Computed values

## Zr₄AsN₂S (space group P6̄m2, no. 187), (112̄0) facet, 5.1-Å-thick slab
r²SCAN+D3(BJ) results
surface energy: 2.0 J m⁻²

## PdPt₂Co (space group R3̄m, no. 166), (112̄0) facet, 5.4-Å-thick slab
r2SCAN results
electron work function: 5.1 eV

## UN2 (space group Fm-3m), (111) surface, 18.1 Å film
HSE06 results
electron affinity (EA): 4.4 eV

## Mo₂TaS₃Se₃ (space group Cm, no. 8), two-dimensional structure, 2 monolayers
rVV10 results
remark: doubtful
electron work function: 5.7 eV

## Al₃AuY₄ (space group P4/mmm, no. 123), (110) facet, 10.1-Å-thick slab
HSE06 results
calculated VBM–CBM gap: 0.0 eV

## SrRbSb (space group P4/nmm, no. 129), (100) facet, 8.4-Å-thick slab
LDA results
valence band maximum below the vacuum level: 3.5 eV

## Zr₅NO₂ (space group C2/c, no. 15)
MVS results
calculated VBM–CBM gap: 0.0 eV

## MnO2 (space group Pnnm), neutral Mn vacancy, 24-atom cell
PBEsol results
electronic DOS in a window of about ±0.4 eV centered on the Fermi energy: 0.474 states/eV per atom
spin polarization near the Fermi level: -15.26 %
M_tot per cell: 3.496 Bohr magnetons
largest atomic spin magnetic moment: 2.090 Bohr magnetons

## La₂MgSiO₆ (space group I4/m, no. 87), (100) facet, 10.7-Å-thick slab
HSE06 results
mean nearest-neighbour (NN) spacing: 1.918 angstrom
vertical distance between the film's topmost and bottommost nuclei: 10.18 angstrom
shortest interatomic distance: 1.683 angstrom

## Pt₂Mg (space group I4₁/amd, no. 141), neutral platinum vacancy (next to 6 Mg and 6 Pt), 24-atom supercell, Mg-rich conditions
MACE-MPA-0 (machine-learned potential) results
energy of formation: 0.8 eV

## Ni₆CoHf₂, slab model of the (001) surface, film thickness ~12 Å, plane indexed on the ordered lattice
PBEsol results
lattice parameter a: 4.608 angstrom
b lattice parameter: 8.067 angstrom
mean nearest-neighbour (NN) spacing: 2.430 angstrom
separation of the outermost nuclei along the surface normal: 9.952 angstrom

## half-Heusler BiPtYb, palladium substitutional on platinum, 1-in-16 replacement
r2SCAN results
lattice parameter a: 6.709 angstrom
average of the 8 shortest interatomic distances from the doping site: 2.907 angstrom
change in cell volume per atom: -0.004 %

## rutile germanium dioxide (space group P4₂/mnm, no. 136), magnesium substitutional on germanium, 1-in-8 replacement
r²SCAN+D3(BJ) results
remark: doubtful: the moment doesn't fit the electron count, so bands are partly filled on this k-mesh
M_tot per cell: 1.658 Bohr magnetons
largest atomic spin magnetic moment: 0.202 Bohr magnetons

## ordered WSe₀.₅Te₁.₅ (space group P3̄m1, no. 164), arsenic substitutional on selenium, 1-in-8 replacement
r²SCAN+rVV10 results
lattice parameter a: 3.482 angstrom
lattice parameter c: 27.80 angstrom
average of the 3 shortest interatomic distances from the doping site: 2.533 angstrom
change in cell volume per atom: -0.094 %

## CoPd3 (space group R-3m), (11-20) surface, 6.7 Å film
SevenNet-0 (machine-learned potential) results
surface energy: 1.6 J m⁻²

## bismuth selenobromide (space group P3m1, no. 156)
r²SCAN+D3(BJ) results
electron effective mass: 0.34 m_e

## ordered NaSe₀.₇₅S₀.₂₅ (space group P3m1, no. 156)
SevenNet-0 (machine-learned potential) results
volume: 25 A^3/atom

## SnAg₅ (space group Cmmm, no. 65), (100) facet, 8.4-Å-thick slab
PBEsol results
surface energy: 1.0 J m⁻²

## InWO₄ (space group Cmmm, no. 65), (010) facet, 14.1-Å-thick slab
r²SCAN+rVV10 results
electronic DOS in a window of about ±0.2 eV centered on the Fermi energy: 0.471 states/eV per atom

## CoIrTiSi (space group F4̄3m, no. 216), (110) facet, 4.2-Å-thick slab
LDA results
remark: not the ground state
magnetization M: 0.0 μ_B/atom

## Au₂Ni (space group C2/m, no. 12), (001) facet, 6.7-Å-thick slab
PBEsol results
magnetization M: 0.1 μ_B/atom

## IrHf₂Si₂ (space group Immm, no. 71)
HSE12+SOC results
calculated VBM–CBM gap: 0.0 eV

## GaCd₂AgS₄ (space group I4̄2m, no. 121)
HSE12 results
calculated VBM–CBM gap: 2.4 eV
experimental value: GaCd2AgS4 (Pmn21): band gap = 2.28 eV (single crystal, 297 K, optical absorption edge)

## PtIrGe₂ (space group P2₁/m, no. 11)
PBEsol results
bulk modulus: 185 GPa